First-principles data

BAlP<sub>2</sub> (P3m1) by PBE (remark: without LO-TO splitting) → maximum zone-center phonon frequency (no LO-TO splitting) 685 cm^-1
FeWS3Se (P3m1), at 0.5 GPa by LDA → magnetization M 0.27 Bohr magnetons per atom
HfCrCN (Cm) by MACE-MPA-0 (machine-learned potential) → polycrystalline shear modulus in the Voigt-Reuss-Hill approximation 121.4 GPa, modulus of elasticity (Hill average) 310.7 GPa, highest Γ-point phonon frequency of the simulation cell 526.5 cm^-1, Poisson's ratio ν<sub>H</sub> in the Hill approximation 0.280, longitudinal sound velocity v<sub>l</sub> (polycrystalline) 6.105 km/s, transverse sound velocity v<sub>t</sub> of the polycrystalline aggregate 3.376 km/s
Pb<sub>2</sub>SSe (R-3m), applied [1-100]–[0001] shear of +4.5% by RPBE → calculated smallest direct gap 0.664 eV [measured: unstrained PbS0.5Se0.5 (alloy, Fm-3m): band gap = 0.33 eV (300 K)]
MgZnGe2O6 (R3), +4.5% biaxial strain in the (0001) plane by PBEsol → strain energy per atom 49.31 meV atom⁻¹, mean biaxial stress (tension positive) 17.23 GPa
Hf6CN3 (Pm), -0.75% biaxial strain in the (100) plane by PET-OMAD-S (machine-learned potential) → strain energy per atom 2.086 meV atom⁻¹, mean biaxial stress (tension positive) -3.299 GPa
magnesium phosphide (Pn-3m), (111) in-plane biaxial strain of +1.5%, no out-of-plane cell relaxation by PBE → lowest ω<sub>opt</sub>(Γ) (< 0 if imaginary) 25.85 cm^-1
Sn2S2SeTe (P3m1) by PBE+D3(BJ) → mean atomic volume 24.6 Å³ per atom
HgGe<sub>2</sub>Br<sub>6</sub> (P-3m1) by vdW-DF → calculated smallest direct gap 2.171 eV
Al<sub>3</sub>B<sub>5</sub>Si (Amm2) by PET-MAD-S 1.6 (machine-learned potential) (remark: without LO-TO splitting) → maximum zone-center phonon frequency (no LO-TO splitting) 937 cm^-1
Nb<sub>2</sub>ZrSi<sub>3</sub>O<sub>12</sub> (P1) by SevenNet-l3i5+D3(BJ) (machine-learned potential) → enthalpy of formation -2.60 eV/atom
ScVIr₆B (No. 216), on the lattice of ScNbIr6B by PBE → magnetization M 0.05 Bohr magnetons per atom
NbHf<sub>3</sub>O<sub>8</sub> (P-4m2), biaxially strained by -0.8% in the (110) plane by r2SCAN → relative change in the (110) interplanar spacing 0.387 %
NbTaO<sub>5</sub> (Pm) by HSE06@PBE → calculated energy gap 3.67 eV
FePd (Pm-3m), keeping the CoFe lattice by r2SCAN → density of states within about 0.2 eV of the Fermi energy 0.910 states/eV per atom, spin polarisation near the Fermi level -84.64 %, maximum local spin moment 3.105 μ_B [measured: unstrained FePd (CuAu (L1_0) type, ordered, P4/mmm): ordered moment = 2.9 μB (for Fe, extrapolated to 0 K, neutron diffraction and magnetization)]
ZnMgO<sub>2</sub> (R3m), biaxially strained by -2% in the (10-10) plane by PBE0@PBE → calculated smallest direct gap 4.097 eV [measured: ZnMgO2 (alloy, P63mc): band gap = 4.5 eV (film)]
TiRuSrBaO<sub>6</sub> (P4<sub>2</sub>/mmc) by PBEsol (remark: doubtful) → density of states within about 0.4 eV of the Fermi energy 0.389 states/eV per atom, maximum local spin moment 0.099 μ_B
VOF3 (P21/c), -0.75% biaxial strain in the (010) plane by PET-OMat-S+D3(BJ) (machine-learned potential) → mean atomic volume 13.7 Å³ per atom [measured: unstrained VOF3 (P21/c): volume = 13.02 Å³/atom (183 K, diffraction)]
CsNaCd8As6 (Pmmm) by PBE → calculated energy gap 0.00 eV
Pb<sub>3</sub>SiC<sub>2</sub> (P3m1) by rev-vdW-DF2 → calculated energy gap 0.00 eV
Co<sub>7</sub>Mn (P4/mmm), biaxially strained by -1.2% in the (001) plane by PBEsol → mean atomic volume 10.3 Å³ per atom
half-Heusler LiMgBi (F-43m) by PBEsol → bulk modulus B<sub>0</sub> 34 GPa
Ta<sub>2</sub>SrBa<sub>3</sub>O<sub>9</sub> (P-3m1), biaxially strained by -4.5% in the (0001) plane by PBE → calculated energy gap 3.33 eV
NbTaLi<sub>2</sub>O<sub>6</sub> (C2), +3.6% [010] uniaxial strain by PBE → CBM effective mass 2.27 m₀
GeSi<sub>3</sub> (Cm), +2% [001] uniaxial strain by MACE-MPA-0 (machine-learned potential) → strain energy per atom 2.518 meV atom⁻¹, uniaxial stress (+ tensile, − compressive) 1.813 GPa
CuAl3 (I4/mmm) by PBEsol → density of states within about 0.2 eV of the Fermi energy 0.338 states/eV per atom, Fermi velocity averaged over the Fermi surface 12.70 10⁵ m/s, directionally averaged bare plasma frequency 10.45 eV, unscreened plasma energy in the basal plane 10.61 eV, unscreened plasma frequency along c 10.13 eV, ρ × λ (directional average) 6.156 10⁻¹⁶ Ω m²
AgKTe (P4/nmm), +0.5% [100] uniaxial strain by PBEsol → mean atomic volume 29.3 Å³ per atom
Ga<sub>2</sub>NP (P3m1) by SCAN → density of states within about 0.2 eV of the Fermi energy 0.060 states/eV per atom
CuCdSSe (Pmm2) by PBE → enthalpy of formation -0.32 eV/atom
AlSiGeNbO<sub>8</sub> (I-4m2) by SevenNet-l3i5 (machine-learned potential) → enthalpy of formation -2.28 eV/atom
PbGeSi4N8 (R3m) by rSCAN → directionally averaged hole effective mass (harmonic mean) 0.979 m₀
CrCl3, sheet by revTPSS → E<sub>vac</sub> − E<sub>VBM</sub> 7.12 eV